{"formula": "HfIn3Zr2", "sg": "P4/mmm", "xc": "r2SCAN", "ρλ along the c-axis [10⁻¹⁶ Ω m²]": 20.53}
{"formula": "As2CaCoRu", "sg": "I-4m2", "xc": "LDA", "ΔHf [eV atom⁻¹]": -0.65}
{"formula": "SrNiRuGe2", "sg": "F222", "xc": "vdW-DF-cx", "density of states within about 0.4 eV of the Fermi energy [states/eV per atom]": 0.450}
{"formula": "ZnGa2O4", "sg": "Cmcm", "case": "on the lattice of ZnAl2O4", "xc": "HISS", "calculated Eg (direct) [eV]": 6.199}
{"formula": "InNiSb", "sg": "F-43m", "xc": "r2SCAN", "bulk modulus K [GPa]": 95}
{"formula": "Pd2Zn3", "sg": "R-3m", "xc": "PET-MAD-S 1.6 (machine-learned potential)", "min. optical phonon freq. at Γ (imag. as negative) [cm⁻¹]": 113.5}
{"formula": "sulfur(IV) oxide (SO2)", "sg": "P212121", "case": "applied [001]–[010] shear of +3%", "xc": "TPSSh", "calculated Eg (direct) [eV]": 4.253}
{"formula": "BeMg3TeS3", "sg": "Cm", "xc": "HSE06", "calculated band-gap energy [eV]": 2.41}
{"formula": "O3SbY", "sg": "R3m", "xc": "PBEsol", "bulk modulus K [GPa]": 70}
{"formula": "Au6Cs2SSe3", "sg": "Cm", "xc": "PET-MAD-S 1.6 (machine-learned potential)", "cell volume per atom [Å³ per atom]": 30.4}
{"formula": "CsCuS", "sg": "Cmcm", "xc": "WC", "cell volume per atom [Å³ per atom]": 36.1}
{"formula": "magnesium gallium oxide (MgGa2O4)", "sg": "Cmcm", "xc": "PBEsol", "ΔHf [eV atom⁻¹]": -2.12}
{"formula": "GeHfO7SiSn", "sg": "P1", "case": "-3.6% [001] uniaxial strain", "xc": "PBEsol", "cell volume per atom [Å³ per atom]": 12.9}
{"formula": "silver tetrachloroaurate (AgAuCl4)", "sg": "C2/c", "case": "biaxially strained by +2% in the (001) plane, cell otherwise fixed", "xc": "HSE06+D3(BJ)", "calculated Eg (direct) [eV]": 2.063, "strain-induced change in total energy [meV atom⁻¹]": 2.107, "mean biaxial stress (tension positive) [GPa]": 0.659}
{"formula": "PPbSr", "sg": "P4/nmm", "xc": "LDA", "density of states within about 0.2 eV of the Fermi energy [states/eV per atom]": 0.262}
{"formula": "alpha-cadmium(II) sulfate", "case": "under 2 GPa pressure", "xc": "HSE06+BSE", "n at 589 nm including e–h interaction": 1.816}
{"formula": "ordered Sc0.625In0.375N", "sg": "R-3m", "xc": "HSE06", "calculated band-gap energy [eV]": 2.20}
{"formula": "LaAgZnAl2", "sg": "Imm2", "xc": "PET-MAD-S 1.6 (machine-learned potential)", "arithmetic mean of the Voigt and Reuss shear moduli [GPa]": 36.63, "E_VRH [GPa]": 94.99, "Poisson's ratio (Hill)": 0.297, "longitudinal wave speed cL in a polycrystal [km s⁻¹]": 4.605, "shear sound speed (polycrystalline) [km s⁻¹]": 2.476, "elastic Debye temperature θD [K]": 301.4}
{"formula": "Cu3AsSeS3", "sg": "R3m", "xc": "PET-OMat-S (machine-learned potential)", "ΔHf [eV atom⁻¹]": -0.19}
{"formula": "CsKBr2", "sg": "R-3m", "xc": "r²SCAN+rVV10", "calculated band-gap energy [eV]": 4.87}
{"formula": "MgZnO2", "sg": "R3m", "case": "-3% uniaxial strain along [11-20]", "xc": "HSE06", "calculated band-gap energy [eV]": 3.33, "expt.": "Mg0.5Zn0.5O (alloy): band gap = 4.5 eV (film)"}
{"formula": "ZnO", "sg": "R3m", "xc": "Tersoff (force field)", "cell volume per atom [Å³ per atom]": 11.8, "expt.": "ZnO (P63mc): volume = 11.90 Å³/atom (293 K, diffraction)"}
{"formula": "Hg2Mg3O6Zn", "sg": "Pm", "xc": "PBEsol", "cell volume per atom [Å³ per atom]": 11.8}
{"formula": "TiCrSi3C5", "sg": "P3m1", "xc": "r2SCAN", "ΔHf [eV atom⁻¹]": -0.11}